compound  symmetry  theory  remark  result  measured
trigonal InGa3S4  P3m1  r2SCAN+rVV10  -  r2SCAN phonon thermal conductivity in the a direction at 300 K from Boltzmann transport theory 26.19 W/(m·K); lattice contribution to the thermal conductivity along b at 300 K (Boltzmann transport, r2SCAN meta-GGA) 26.19 W/(m·K); c-axis lattice thermal conductivity at 300 K from the Boltzmann transport equation with r2SCAN 1.27 W/(m·K); phonon mean-free-path at a normalised accumulated thermal conductivity of 0.5 at 300 K (Peierls–Boltzmann equation, r²SCAN) 96.1 nm; direction-averaged phonon thermal conductivity of the isotopically pure crystal at 300 K from the Boltzmann transport equation with r2SCAN 18.73 W/(m·K); 4-phonon to total scattering rate ratio for heat-carrying modes (phonon BTE, r2SCAN, 300 K) 12.0 %  -
monoclinic Cs5SnP3  C2/m  r2SCAN  -  r2SCAN phonon thermal conductivity in the a direction at 300 K from Boltzmann transport theory 0.34 W/(m·K); lattice contribution to the thermal conductivity along b at 300 K (Boltzmann transport, r2SCAN meta-GGA) 0.34 W/(m·K); c-axis lattice thermal conductivity at 300 K from the Boltzmann transport equation with r2SCAN 0.31 W/(m·K); phonon mean-free-path at a normalised accumulated thermal conductivity of 0.5 at 300 K (Peierls–Boltzmann equation, r²SCAN) 10.6 nm; direction-averaged phonon thermal conductivity of the isotopically pure crystal at 300 K from the Boltzmann transport equation with r2SCAN 0.34 W/(m·K); 4-phonon to total scattering rate ratio for heat-carrying modes (phonon BTE, r2SCAN, 300 K) 14.0 %  -
orthorhombic Be2NiO3  Cmc21  r2SCAN  without scattering by spins  r2SCAN phonon thermal conductivity in the a direction at 300 K from Boltzmann transport theory 12.83 W/(m·K); lattice contribution to the thermal conductivity along b at 300 K (Boltzmann transport, r2SCAN meta-GGA) 14.65 W/(m·K); c-axis lattice thermal conductivity at 300 K from the Boltzmann transport equation with r2SCAN 22.71 W/(m·K); direction-averaged phonon thermal conductivity of the isotopically pure crystal at 300 K from the Boltzmann transport equation with r2SCAN 16.96 W/(m·K); largest eigenvalue of κ_lat (r2SCAN, phonon BTE, T = 300 K) 22.71 W/(m·K)  -
rhombohedral Bi3ScS6  R-3  r2SCAN+rVV10  -  r2SCAN phonon thermal conductivity in the a direction at 300 K from Boltzmann transport theory 1.42 W/(m·K); lattice contribution to the thermal conductivity along b at 300 K (Boltzmann transport, r2SCAN meta-GGA) 1.42 W/(m·K); c-axis lattice thermal conductivity at 300 K from the Boltzmann transport equation with r2SCAN 1.25 W/(m·K); phonon mean-free-path at a normalised accumulated thermal conductivity of 0.5 at 300 K (Peierls–Boltzmann equation, r²SCAN) 45.2 nm; direction-averaged phonon thermal conductivity of the isotopically pure crystal at 300 K from the Boltzmann transport equation with r2SCAN 1.36 W/(m·K); 4-phonon to total scattering rate ratio for heat-carrying modes (phonon BTE, r2SCAN, 300 K) 9.7 %  -
trigonal CrSiS3  P-31m  r2SCAN+rVV10  without scattering by spins  r2SCAN phonon thermal conductivity in the a direction at 300 K from Boltzmann transport theory 47.32 W/(m·K); lattice contribution to the thermal conductivity along b at 300 K (Boltzmann transport, r2SCAN meta-GGA) 47.32 W/(m·K); c-axis lattice thermal conductivity at 300 K from the Boltzmann transport equation with r2SCAN 2.31 W/(m·K); direction-averaged phonon thermal conductivity of the isotopically pure crystal at 300 K from the Boltzmann transport equation with r2SCAN 32.95 W/(m·K); largest eigenvalue of κ_lat (r2SCAN, phonon BTE, T = 300 K) 47.32 W/(m·K)  -
ScSbO4  P2/c  r2SCAN  -  r2SCAN phonon thermal conductivity in the a direction at 300 K from Boltzmann transport theory 14.97 W/(m·K); lattice contribution to the thermal conductivity along b at 300 K (Boltzmann transport, r2SCAN meta-GGA) 14.57 W/(m·K); c-axis lattice thermal conductivity at 300 K from the Boltzmann transport equation with r2SCAN 18.03 W/(m·K); phonon mean-free-path at a normalised accumulated thermal conductivity of 0.5 at 300 K (Peierls–Boltzmann equation, r²SCAN) 58.8 nm; direction-averaged phonon thermal conductivity of the isotopically pure crystal at 300 K from the Boltzmann transport equation with r2SCAN 15.92 W/(m·K); 4-phonon to total scattering rate ratio for heat-carrying modes (phonon BTE, r2SCAN, 300 K) 2.0 %  -
zircon (ZrSiO4)  -  r2SCAN  -  r2SCAN phonon thermal conductivity in the a direction at 300 K from Boltzmann transport theory 20.20 W/(m·K); lattice contribution to the thermal conductivity along b at 300 K (Boltzmann transport, r2SCAN meta-GGA) 20.20 W/(m·K); c-axis lattice thermal conductivity at 300 K from the Boltzmann transport equation with r2SCAN 24.16 W/(m·K); phonon mean-free-path at a normalised accumulated thermal conductivity of 0.5 at 300 K (Peierls–Boltzmann equation, r²SCAN) 54.7 nm; direction-averaged phonon thermal conductivity of the isotopically pure crystal at 300 K from the Boltzmann transport equation with r2SCAN 21.94 W/(m·K); 4-phonon to total scattering rate ratio for heat-carrying modes (phonon BTE, r2SCAN, 300 K) 4.0 %  thermal conductivity = 0.0401 W/(cm K) (zircon, single crystal, in the basal plane, 318.7 K, natural crystal with some impurity), thermal conductivity = 4.05 W/(m K) (zircon, single crystal, along c, 311 K, natural mineral, high vacuum apparatus)
trigonal Ge3SiO8  P3221  r2SCAN  -  r2SCAN phonon thermal conductivity in the a direction at 300 K from Boltzmann transport theory 3.49 W/(m·K); lattice contribution to the thermal conductivity along b at 300 K (Boltzmann transport, r2SCAN meta-GGA) 3.49 W/(m·K); c-axis lattice thermal conductivity at 300 K from the Boltzmann transport equation with r2SCAN 8.57 W/(m·K); phonon mean-free-path at a normalised accumulated thermal conductivity of 0.5 at 300 K (Peierls–Boltzmann equation, r²SCAN) 54.7 nm; direction-averaged phonon thermal conductivity of the isotopically pure crystal at 300 K from the Boltzmann transport equation with r2SCAN 5.27 W/(m·K); 4-phonon to total scattering rate ratio for heat-carrying modes (phonon BTE, r2SCAN, 300 K) 25.1 %  -
Cd2AsI  Pmc21  r2SCAN+rVV10  -  r2SCAN phonon thermal conductivity in the a direction at 300 K from Boltzmann transport theory 0.93 W/(m·K); lattice contribution to the thermal conductivity along b at 300 K (Boltzmann transport, r2SCAN meta-GGA) 0.58 W/(m·K); c-axis lattice thermal conductivity at 300 K from the Boltzmann transport equation with r2SCAN 0.77 W/(m·K); phonon mean-free-path at a normalised accumulated thermal conductivity of 0.5 at 300 K (Peierls–Boltzmann equation, r²SCAN) 12.4 nm; direction-averaged phonon thermal conductivity of the isotopically pure crystal at 300 K from the Boltzmann transport equation with r2SCAN 0.76 W/(m·K); 4-phonon to total scattering rate ratio for heat-carrying modes (phonon BTE, r2SCAN, 300 K) 29.9 %  -
pyrite-type NiS2  Pa-3  r2SCAN  without scattering by spins  r2SCAN phonon thermal conductivity in the a direction at 300 K from Boltzmann transport theory 10.67 W/(m·K); lattice contribution to the thermal conductivity along b at 300 K (Boltzmann transport, r2SCAN meta-GGA) 10.67 W/(m·K); c-axis lattice thermal conductivity at 300 K from the Boltzmann transport equation with r2SCAN 10.67 W/(m·K); direction-averaged phonon thermal conductivity of the isotopically pure crystal at 300 K from the Boltzmann transport equation with r2SCAN 11.03 W/(m·K); largest eigenvalue of κ_lat (r2SCAN, phonon BTE, T = 300 K) 10.67 W/(m·K)  thermal conductivity = 6.7 W/(m K) (polycrystal, 300 K, PPMS thermal transport option)
monoclinic PdSiSe3  C2/m  r2SCAN+rVV10  -  r2SCAN phonon thermal conductivity in the a direction at 300 K from Boltzmann transport theory 1.05 W/(m·K); lattice contribution to the thermal conductivity along b at 300 K (Boltzmann transport, r2SCAN meta-GGA) 24.37 W/(m·K); c-axis lattice thermal conductivity at 300 K from the Boltzmann transport equation with r2SCAN 1.25 W/(m·K); phonon mean-free-path at a normalised accumulated thermal conductivity of 0.5 at 300 K (Peierls–Boltzmann equation, r²SCAN) 42.7 nm; direction-averaged phonon thermal conductivity of the isotopically pure crystal at 300 K from the Boltzmann transport equation with r2SCAN 9.44 W/(m·K); 4-phonon to total scattering rate ratio for heat-carrying modes (phonon BTE, r2SCAN, 300 K) 12.7 %  -
orthorhombic Ce2O2Se  Pnnm  r2SCAN  without scattering by spins  r2SCAN phonon thermal conductivity in the a direction at 300 K from Boltzmann transport theory 6.99 W/(m·K); lattice contribution to the thermal conductivity along b at 300 K (Boltzmann transport, r2SCAN meta-GGA) 1.86 W/(m·K); c-axis lattice thermal conductivity at 300 K from the Boltzmann transport equation with r2SCAN 6.34 W/(m·K); direction-averaged phonon thermal conductivity of the isotopically pure crystal at 300 K from the Boltzmann transport equation with r2SCAN 5.12 W/(m·K); largest eigenvalue of κ_lat (r2SCAN, phonon BTE, T = 300 K) 6.99 W/(m·K)  -